DFT results

Task: estimate the PBEsol result for Nb3Rh in Pm-3n, No. 223 (+2% biaxial strain in the (111) plane).
Answer: V/N 16.9 Å³/atom
As measured, unstrained Nb3Rh (Pm-3n) has a volume of 16.73 Å³/atom (diffraction).

Task: estimate the HSE06+D3(BJ) result for Pt3S4Te2 in C2/m, No. 12 (remark: doubtful: it relaxed to a cell whose proportions differ from the given one's by over 8%).
Answer: formation energy -0.46 eV atom⁻¹

Task: estimate the r2SCAN-L result for ordered In0.6Ga0.4P0.8As0.2 in Imm2, No. 44 (-0.5% biaxial strain in the (001) plane).
Answer: strain energy per atom 0.457 meV atom⁻¹ and average in-plane stress (tensile positive) -0.506 GPa

Task: estimate the r²SCAN result for monoclinic Ba2BiSbO6 (+3% uniaxial strain along [100], other dimensions held).
Answer: minimum optical phonon frequency ω_min at the Γ point (imaginary modes negative) -48.94 1/cm, ε∞ (isotropic average) 4.948 and directionally averaged long-wavelength refractive index 2.224

Q: What does HISS give for ZrPtSTe3 in Pm, No. 6?
A: The calculated bandgap energy is 0.00 eV.

Q: What does vdW-DF-cx give for Au3Ag in Pmm2 (at 4.5 GPa)?
A: The V/N is 16.6 Å³/atom.

Task: estimate the HSE06 result for ZnAg3 in Pmmm (remark: doubtful: it includes the strain energy of another functional's geometry).
Answer: formation energy -0.02 eV atom⁻¹

Task: estimate the optPBE-vdW result for Ba3IrO6 in C2/m, No. 12 (remark: not the ground state).
Answer: N(E) within ~0.2 eV of EF 0.271 states/eV per atom, spin polarization P close to the Fermi level 78.65 % and maximum site-projected spin moment 1.536 μ_B

Q: What does LDA+U give for ordered Ba0.5Ca0.5TiO3 in R3, No. 146?
A: The reciprocal of the direction-averaged inverse hole effective mass is 2.128 mₑ.

Task: estimate the mBEEF result for ordered Hf0.25Ti0.75 in Cmcm, No. 63.
Answer: N(E) within ~0.2 eV of EF 0.975 states/eV per atom

Q: What does EAM (force field) give for Ni2Cu3Al3 in P-62m, No. 189?
A: The elastic stiffness c44 is 37.89 GPa, the Voigt-Reuss-Hill Poisson ratio ν_VRH is 0.411, the speed of sound (longitudinal, polycrystalline) is 4.388 km s⁻¹, the transverse wave speed cT in a polycrystalline solid is 1.707 km s⁻¹ and the ΘD (elastic) is 239.2 K.

Task: estimate the r²SCAN result for Ti5HfCN5 in P3m1.
Answer: ρ 6.942 g/cm³, mean nearest-neighbour distance 2.139 Å, lattice constant a 3.045 Å, lattice constant c 14.89 Å and mean distance between the hafnium site and the 6 closest atoms 2.208 Å

Q: What does rVV10 give for Sn3STe3Se2 in P1, No. 1?
A: The formation energy is -0.21 eV atom⁻¹.

Q: What does PBEsol give for PdGa2F6 in Fm-3m, No. 225?
A: The minimum optical phonon frequency ω_min at the Γ point (imaginary modes negative) is -58.67 1/cm and the optical birefringence (extraordinary minus ordinary) is 0.000.

Q: What does PET-MAD-S 1.6 (machine-learned potential) give for HfSiGe2O8 in Cmmm, No. 65?
A: The bulk modulus is 243 GPa.

Task: estimate the SCAN result for LiTiPdIn in F-43m, No. 216.
Answer: reciprocal of the direction-averaged inverse hole effective mass 0.902 mₑ

Task: estimate the r²SCAN result for Cr2Mn in Cmcm, No. 63 (-0.8% biaxial strain in the (010) plane).
Answer: N(E) within ~0.2 eV of EF 1.073 states/eV per atom, strain energy per atom 2.183 meV atom⁻¹ and average in-plane stress (tensile positive) -4.102 GPa

Q: What does r²SCAN give for Cs2PtF2Br2 in Pmm2?
A: The low-frequency dielectric constant is 5.6.

Q: What does ADP (force field) give for hcp Ni in P63/mmc, No. 194 (+3% shear strain between [1-100] and [11-20]) (remark: without LO-TO splitting)?
A: The highest-frequency Γ mode without LO–TO splitting is 325 1/cm.

Q: What does rigid-ion Morse (force field) give for cubic CaSiO3 perovskite (+2% uniaxial strain along [001]) (remark: without LO-TO splitting)?
A: The highest-frequency Γ mode without LO–TO splitting is 826 1/cm.

Q: What does DD-RSH-CAM give for BaTiWO6 in P312, No. 149?
A: The calculated minimum direct band gap is 6.106 eV.

Task: estimate the PET-OMat-S (machine-learned potential) result for ordered PbSe0.8Te0.2 in Immm, No. 71.
Answer: formation energy -0.53 eV atom⁻¹

Q: What does PET-MAD-S 1.6 (machine-learned potential) give for La4Se3O4 in Amm2, No. 38?
A: The V/N is 20.9 Å³/atom.
Measurements on it find a volume of 21.02 Å³/atom (298 K, diffraction).

Q: What does HSE06 give for RbSrCO3F in P-6m2 (-1% biaxial strain in the (10-10) plane)?
A: The calculated minimum direct band gap is 6.019 eV.